When monoclinic (C3N3Cl3)(Cl2)2 (Cm, monoclinic) is calculated with r2SCAN+D4, the formation energy per atom is -0.1 eV/atom.

We ran PBE on rock-salt RbF (Fm-3m) and found that its formation energy per atom is -2.6 eV/atom. Experimentally, RbF (Fm-3m) has a formation enthalpy of -558 kJ/mol, or -2.89 eV/atom (298 K, thermochemical tables).

When triclinic Li2CoMnO4 (P1, triclinic) is calculated with r2SCAN+U, the formation energy per atom is -1.9 eV/atom.

When orthorhombic Li2BeCl4 (Pnma, orthorhombic) is calculated with r2SCAN0, the calculated smallest direct gap is 9.05 eV, the D_calc is 2.10 g/cm³ and the formation energy with respect to competing phases is -11 meV/atom.

We ran optB86b-vdW on Cs2Po (Pnma) and found that its formation energy per atom is -1.0 eV/atom.

When rhombohedral EuSeO3 (R3c, rhombohedral) is calculated with r2SCAN, the maximum local magnetic moment is 6.75 μ_B, the saturation magnetisation μ_0M_s is 1.00 T and the FM stabilisation energy against the most favourable competing order is 2 meV per magnetic atom.

We ran r2SCAN on Ti2GeH (I4/mcm) and found that its magnetization M is 0.0 μ_B/atom.

When hexagonal HfFe2Be3 (P6/mmm, hexagonal) is calculated with r2SCAN, the D_calc is 7.55 g/cm³, the formation energy with respect to competing phases is 137 meV/atom, the cohesive energy Ec is 4.62 eV/atom and the N(EF) is 0.54 per eV per atom.

When orthorhombic LiReO4 (Fdd2, orthorhombic) is calculated with r2SCAN+U, the V/N is 20 Å3/atom. In experiments on LiReO4 (P-1), the volume is 14.47 Å³/atom (diffraction).

When orthorhombic Li5CuTl2Pb (Cmmm, orthorhombic) is calculated with r2SCAN, the formation energy per atom is -0.2 eV/atom.

We ran r2SCAN+U on orthorhombic MgCrVO4 (Imma, orthorhombic) and found that its magnetization M is 0.1 μ_B/atom.

When monoclinic K2NaRhF6 (Cc, monoclinic) is calculated with r2SCAN, the D_calc is 3.39 g/cm³, the formation energy with respect to competing phases is 76 meV/atom and the cohesive energy Ec is 3.92 eV/atom. Measurements on K2NaRhF6 (elpasolite, Fm-3m) find a density of 3.57 g/cm³ (powder).

We ran PBE on hexagonal Y3Mg3FeSb2 (P-62m, hexagonal) and found that its V/N is 24 Å3/atom.

When PbHfS3 (Pnma) is calculated with PBE, the formation energy per atom is -1.2 eV/atom.

We ran r2SCAN on monoclinic LiNiO2 (C2/c, monoclinic) and found that its D_calc is 4.84 g/cm³, its formation energy with respect to competing phases is 11 meV/atom and its cohesive energy Ec is 4.52 eV/atom. Measurements on LiNiO2 (layered, R-3m) find a density of 4.8 g/cm³ (theoretical (crystallographic) density).

When orthorhombic RbCdZnSb2 (Cmme, orthorhombic) is calculated with r2SCAN+rVV10, the V/N is 30 Å3/atom.

We ran r2SCAN on tetragonal ScNi4B2 (P4_2/mnm, tetragonal) and found that its V/N is 10 Å3/atom.

When monoclinic NaCaTiOsO6 (P2_1, monoclinic) is calculated with r2SCAN+U, the maximum local magnetic moment is 1.22 μ_B, the saturation magnetisation μ_0M_s is 0.00 T and the FM stabilisation energy against the most favourable competing order is -126 meV per magnetic atom.

We ran r2SCAN+U on cubic CeCu3Ru4O12 (Im-3, cubic) and found that its D_calc is 7.42 g/cm³, its formation energy with respect to competing phases is 44 meV/atom and its N(EF) is 0.49 per eV per atom.

We ran the RPA on formation and cohesion (on PBEsol's orbitals) on D022-TiGa3 and found that its RPA atomization energy per atom is 3.48 eV/atom.

We ran r2SCAN+U+rVV10 fit to orders, Monte Carlo on orthorhombic MnCl2 (Pnnm, orthorhombic) and found that its T_N (fit to magnetic configurations) is 105 K. Experimentally, MnCl2 (phase not stated) has a Néel temperature of 1.96 K (upper of two magnetic transitions, heat capacity).

When Pb2NiOsO6 (P21/c) is calculated with r2SCAN (remark: the magnetic order is undecided), the maximum local magnetic moment is 1.64 μ_B, the saturation magnetisation μ_0M_s is 0.00 T, the modulus of the electron spin polarization P(EF) is 100 % and the FM stabilisation energy against the most favourable competing order is -2 meV per magnetic atom.

We ran r2SCAN on cubic NaBaTiNbO6 (F-43m, cubic) and found that its V/N is 13 Å3/atom.

We ran r2SCAN on hexagonal TiC (P6_3/mmc, hexagonal) and found that its V/N is 11 Å3/atom. Measurements on TiC (Fm-3m) find a volume of 10.13 Å³/atom (diffraction).